r²SCAN run on HgTm [Pm-3m, no. 221] finished: volume = 24.1 Å3/atom; vs experimental value: volume = 23.96 Å³/atom (diffraction)
r²SCAN run on stannite copper zinc silicon sulfide, spin-unpolarized finished: volume = 17.9 Å3/atom; vs experimental value: Cu2ZnSiS4 (Pmn21): volume = 18.26 Å³/atom (296 K, diffraction)